Computed values

MACE-MPA-0 (machine-learned potential) gives Fe₂BaS₄ (space group I4/m) ([001] axis strained uniaxially by -1.5%) a mean atomic volume of 20.5 A^3/atom. vdW-DF-cx gives Bi2CrFeO6 (space group R3) (remark: not the ground state; doubtful: it includes the strain energy of another functional's geometry) a ΔE_f of -1.54 eV atom⁻¹. PBEsol predicts that AgAl (space group P-6m2) (+2.4% uniaxial strain along [0001], other dimensions held) (remark: doubtful) has an energy difference ΔE with respect to the unstrained lattice of 5.537 meV/atom. HSE06 gives SnTiZr₂S₈ (space group C2/m) (33% unlike-species pairs, C2/m ordering) (remark: doubtful: it includes the strain energy of another functional's geometry) an energy difference ΔE with respect to the C2/m arrangement having 67% dissimilar-atom pairs of -21.02 meV/atom. PET-OMat-S (machine-learned potential) predicts that Fe₂Mn (space group P3̄m1) has a stiffness matrix element C44 of 51.27 GPa, a ν (Hill average) of 0.174, a longitudinal wave speed c_L in a polycrystal of 4.102 km/s, a polycrystalline shear wave velocity of 2.577 km/s and a θ_D from elastic constants of 380.0 K. SCAN gives TiOF (titanium(III) oxyfluoride) (space group R3̄m) (+1% (0001) biaxial strain) a D(E) averaged from about 0.2 eV below to about 0.2 eV above E_F of 0.612 states/eV per atom, a spin polarisation in the vicinity of the Fermi level of 100 % and a highest spin magnetic moment among all atomic sites of 0.955 μ_B. LAK gives BaO₂ (barium dioxide) (space group Pnma) (at 4.5 GPa) (remark: doubtful) an effective mass of electrons of 2.05 mₑ. PW91 gives cubic Li3Bi (space group Fm-3m) a mean atomic volume of 19.3 A^3/atom. r²SCAN predicts that a nanosheet of CrNiS₂Br₂ has a D(E) averaged from about 0.2 eV below to about 0.2 eV above E_F of 0.309 states/eV per atom and a highest spin magnetic moment among all atomic sites of 2.657 μ_B. In experiments on YTaO4 (phase not stated), the density is 7.5 g/cm³ (Nb-activated phosphor). r²SCAN gives YTaO₄ (yttrium orthotantalate) (space group P4̄m2) a length of lattice vector a of 3.568 Å, a lattice constant c of 5.384 Å, a mass density of 8.086 g cm⁻³ and a mean nearest-neighbour (NN) spacing of 2.099 Å. PET-OMat-S+D3(BJ) (machine-learned potential) gives WSeS (tungsten sulfide selenide) (space group P3̄m1) ([11̄00] axis strained uniaxially by -1.2%) a mean atomic volume of 18.6 A^3/atom. PBEsol gives Al₂Ga₃InN₆ (space group P3m1) a mean atomic volume of 11.7 A^3/atom. In experiments on unstrained PdTe2 (P-3m1), the volume is 23.90 Å³/atom (113 K, diffraction). PBEsol predicts that 1T-palladium ditelluride (+2.4% (0001) biaxial strain) has a mean atomic volume of 24.3 A^3/atom. WC predicts that LaLuAl2O6 (space group R32) has a calculated direct band gap of 4.919 eV. r²SCAN predicts that Mn₃BiF₁₂ (space group Im3̄m) has a magnetic moment of 0.75 μB/atom. PBEsol predicts that Ti₂ZrN₃ (space group I4/mmm) (+1% (001) biaxial strain) has a perpendicular strain ε_⊥ along the (001) normal of -0.414 %.